With GW (G0W0@r2SCAN), we obtain for BaB2O3F2 [P21] (start: r²SCAN) a calculated band gap of 10.6 eV. Calculations on AsSeI [P21/c] with HSE06 yield a calculated band gap of 2.1 eV. Calculations on Li3VO4 [P63mc] with HSE06 yield a calculated band gap of 5.8 eV. Experimentally, Li3VO4 (Pmn21) has an optical gap of 3.87 eV (single crystal, UV-visible transmission edge). Calculations on Li2Fe3VO8 [Imm2] with HSE06 yield a calculated band gap of 2.9 eV. Calculations on Ta2BAs [P63/mmc] with r2SCAN+rVV10 yield a calculated band gap of 0.0 eV. Calculations on NaPt2P [P4/nmm] with r²SCAN yield a calculated band gap of 0.0 eV. With r²SCAN, we obtain for MnPtBi [F-43m] a calculated band gap of 0.0 eV. With HSE06 with spin-orbit coupling, we obtain for Cs2PdSb2 [Cmcm] a calculated band gap of 1.3 eV. With PBE, we obtain for BaSr2Mg3Ge3 [P21/m] a calculated band gap of 0.0 eV. With HSE06, we obtain for Bi2O2S [I4/mmm] a calculated band gap of 1.5 eV. With r²SCAN, we obtain for ZrTiNbAs [I-4] a calculated band gap of 0.0 eV. Calculations on KZnN [P4/nmm] with HSE06 yield a calculated band gap of 1.4 eV. With HSE06, we obtain for CaMnN2 [R-3m] a calculated band gap of 1.8 eV. Calculations on Cs2MnF5 [Cmc21] with PBE+U yield a calculated band gap of 2.1 eV. Calculations on CsLiCl2 [C2/c] with PBE yield a calculated band gap of 5.1 eV. Calculations on Ba2Sr2Bi2O9 [P-3m1] with DD-RSH-CAM with spin-orbit coupling yield a calculated band gap of 2.7 eV. With HSE06, we obtain for Tl2HgTiSe4 [P2/m] a calculated band gap of 0.0 eV. Calculations on boric oxide-II with r2SCAN0 yield a calculated band gap of 12.0 eV. Measurements on B2O3 (α, hexagonal, P3121) find a band gap of 9.0 eV. With HSE06, we obtain for sulvanite-type Cu3NbTe4 a calculated band gap of 1.5 eV. Calculations on Ag2ReCl6 (silver hexachlororhenate(IV)) [R-3] with HSE06+D3 yield a calculated band gap of 2.5 eV. With PBE, we obtain for GdS2 (gadolinium disulfide) [P4/nmm] a calculated band gap of 0.0 eV. Calculations on K3TaS4 [I-43m] with HSE06 yield a calculated band gap of 3.5 eV. With r2SCAN+U, we obtain for CoTiAs2O6 [P-31c] a calculated band gap of 2.4 eV. With r2SCAN+U, we obtain for BaNiSi2O6 [C2/c] a calculated band gap of 4.1 eV.